At the hybrid DFT (HSE06) level, the (110) surface of Hf2FeCu in Fm-3m (6.7 Å film) shows a net magnetization of 0.1 Bohr magnetons per atom. According to PET-OMat-S (machine-learned potential), SrSnS2 in P2_1/m, no. 11 has a cell volume per atom of 27 Å^3/atom. At the DFT-PBEsol level, a MgScPt(001) slab in Pnma, no. 62 (16.5 Å film) shows a near-Fermi-level density of states (DOS, window half-width ≈ 0.2 eV) of 0.653 states/eV per atom. At the HISS level, the (010) surface of Rh2S3 in Pbcn (11.9 Å film) shows a theoretical lowest direct bandgap of 0.971 eV. Experiment gives bulk Rh2S3 (Pbcn) a band gap of 0.8 eV (300 K, thermal activation). At the DFT (r2SCAN) level, Ca2Rh2SiGeN2 in P21/m shows a cell volume per atom of 16 Å^3/atom. According to BEEF-vdW, a Co4PdAl5(101) slab in P4/mmm, no. 123 (11.0 Å film) has a work function of 4.3 eV. At the hybrid DFT (HSE06) level, S replacing O (site 1 of 2) in chromyl fluoride (CrO2F2) in P2_1/c, no. 14 (1 in 16) (remark: doubtful: it includes the strain energy of another functional's geometry) shows an energy of substitution of 2.0 eV. According to DFT-PBEsol, the (010) surface of BiAsS3 in Pnma (5.7 Å film) has an electron affinity of 4.5 eV. According to hybrid DFT (HSE06), a neutral Rb vacancy (next to 4 S and 2 Se) in Rb3TaS2Se2 in Fmm2 (32-atom cell, from the pure elements) (remark: doubtful: it includes the strain energy of another functional's geometry) has an E_f of 3.9 eV. At the DFT (r2SCAN) level, Ti10Zn8AlGa in I4/mmm, no. 139 shows an E_form of -0.3 eV/atom. According to hybrid DFT (HSE06), L10 VIr in P4/mmm, no. 123 has a near-Fermi-level density of states (DOS, window half-width ≈ 0.4 eV) of 0.779 states/eV per atom. According to DFT (r2SCAN), Mg3Zn8Al in Cm, no. 8 has a near-Fermi-level density of states (DOS, window half-width ≈ 0.4 eV) of 0.264 states/eV per atom.